Computed values

La3FeAl2O9 [P4/mmm] | DFT (PBE) (remark: doubtful) | highest spin magnetic moment among all atomic sites: 2.198 μB
TiSnSe4 [P2/m], -1% biaxial strain parallel to (100) | r2SCAN+D3(BJ) | longest center-to-vertex distance in the Sn coordination polyhedron: 2.720 Å | lattice strain Δd/d_0 of the (100) planes: 1.302 %
Sn2NBr, sheet | DFT (r2SCAN) | ionisation energy: 5.40 eV
cubic In2Ge2O7, -2% biaxial strain parallel to (001) | DFT (r2SCAN) | conduction-band effective mass: 0.23 m_0
TaNb3Si3Ge [Pm] | PET-MAD-S 1.6 (machine-learned potential) (remark: doubtful: the cells may differ in a second way, such as a distortion that only some of them made, so their differences needn't come from the stated change) | heat of formation: -0.35 eV atom⁻¹
ZrCo6Ge6 [P6/mmm], +2% biaxial strain parallel to (0001) | DFT (PBEsol) | density of electronic states g(E) within roughly 0.4 eV on either side of the Fermi level: 0.803 states/eV per atom
zinc-blende InBi | DFT (PBE) | density ρ: 6.677 g/cc | mean nearest-neighbour (NN) spacing: 2.968 Å | cell length a: 6.855 Å | smallest separation between any bismuth atom and another atom: 2.968 Å
MgZrTa2O8 [Cm], +3% biaxial strain in the (001) plane, other dimensions held | PET-OMAD-S+D3(BJ) (machine-learned potential) | strain energy per atom: 20.44 meV/atom | average in-plane normal stress (+ tensile, − compressive): 8.793 GPa
NbV3O8 [Cm] | DFT (PBE) | net spin moment: 0.33 μ_B/atom
ordered Ga0.5Al0.5N [P3m1], -1% biaxial strain parallel to (0001) | DFT (PBEsol) | cell length a: 3.115 Å | lattice parameter c: 15.36 Å | density ρ: 4.814 g/cc | mean nearest-neighbour (NN) spacing: 1.903 Å | shortest N–neighbor distance in the first coordination shell: 1.893 Å | longest center-to-vertex distance in the N coordination polyhedron: 1.958 Å
CoFe3 [P4/mmm] | DFT (PBE) | average volume per atom: 11.5 Å3/atom
WC-type WN, at a pressure of 16 GPa | DFT (r2SCAN) | density of electronic states g(E) within roughly 0.2 eV on either side of the Fermi level: 0.464 states/eV per atom | average band velocity magnitude at E_F: 7.715 10⁵ m/s
K2AgSbS4 [Fddd] | revPBE | heat of formation: -0.65 eV atom⁻¹
TiVO3 [R-3] | DFT (r2SCAN) (remark: not the ground state) | highest spin magnetic moment among all atomic sites: 2.164 μB
SnSSe [P3m1], at the lattice parameters of GeSSe | PBE+D3(BJ) (remark: doubtful: the gap is so narrow that the bands may be inverted) | hole effective mass m_h* harmonically averaged over directions: 0.364 m_0
LaYCo2O6 [P-3m1] | hybrid DFT (HSE06) (remark: not the ground state) | highest spin magnetic moment among all atomic sites: 1.772 μB
Y4As2Se3 [P-6m2] | DFT (r2SCAN) | average volume per atom: 27.7 Å3/atom
ordered PtGe0.25Si0.75 [Pm], [010] axis strained by -1.5%, remaining dimensions unchanged | DFT (PBEsol) | density of electronic states g(E) within roughly 0.2 eV on either side of the Fermi level: 0.230 states/eV per atom | strain energy per atom: 2.760 meV/atom | uniaxial normal stress (compression negative): -3.876 GPa
CuCr4AlS8 [F-43m] | DFT (PBE) (remark: doubtful: the gap is so narrow that the bands may be crossed or inverted) | calculated band gap: 0.07 eV
Na6LiCuS4 [C2/m] | PET-MAD-S 1.6 (machine-learned potential) | Voigt–Reuss–Hill shear modulus: 15.67 GPa | polycrystalline Young's modulus (Hill): 39.94 GPa
KMgLaMoO6 [F-43m] | revTPSS | calculated band gap: 1.98 eV
chalcopyrite AgAlS2 [I-42d] | DFT (PBEsol) | density ρ: 3.983 g/cc | mean nearest-neighbour (NN) spacing: 2.327 Å | cell length a: 5.632 Å | lattice parameter c: 10.46 Å | average S-site bond length (4 nearest neighbors): 2.388 Å [experimental value: density 3.94 g/cm³ (chalcopyrite), a = 5.707, c = 10.28 Å (chalcopyrite, 298 K)]
TaTi2VO8 [Cm] | PET-OMat-S+D3(BJ) (machine-learned potential) | average volume per atom: 12.6 Å3/atom
LuTaO4 [P2/c], +1.5% uniaxial strain along [100] | DFT (PBE) (remark: doubtful) | conduction-band effective mass: 1.73 m_0
AgCl [P6_3mc] | DFT (PBEsol) | calculated band gap: 1.04 eV [experimental value: AgCl (phase not stated): band gap 3.3 eV (single crystal, 4.2 K, indirect)]
TaWNb [Amm2] | DFT (LDA) | density of electronic states g(E) within roughly 0.2 eV on either side of the Fermi level: 0.970 states/eV per atom
CuAu-type In0.5Ga0.5As | DFT (LDA) (remark: doubtful: the k-mesh, or the interpolation on it, may be too coarse) | polycrystalline longitudinal elastic wave velocity v_l: 4.402 km/s | transverse wave speed c_T in a polycrystalline solid: 2.386 km/s | Debye characteristic temperature from elastic data: 272.1 K
HfZrCN [Pm], +2% uniaxial strain along [010] | PET-OMat-S (machine-learned potential) | strain energy per atom: 5.721 meV/atom | uniaxial normal stress (compression negative): 7.376 GPa
cubic Ca2Sn [Fm-3m] | DFT (PBEsol) | density ρ: 3.167 g/cc | mean nearest-neighbour (NN) spacing: 3.235 Å | cell length a: 7.472 Å | average Ca-site bond length (4 nearest neighbors): 3.235 Å [experimental value: Ca2Sn (Pnma): density 3.47 g/cm³ (single crystal, 273 K)]
L12 Fe3Pd [Pm-3m] | DFT (PBEsol) | density ρ: 9.211 g/cc | mean nearest-neighbour (NN) spacing: 2.594 Å | cell length a: 3.669 Å | average Pd-site bond length (12 nearest neighbors): 2.594 Å [experimental value: a = 3.818 Å (diffraction)]
Ba2ZrTiO6 [P4/mmm], at 8 GPa | DFT (PBEsol) | conduction-band effective mass: 0.64 m_0
HfNbSi4 [Amm2] | PET-OMat-S (machine-learned potential) | lowest ω_opt(Γ) (< 0 if imaginary): 112.2 1/cm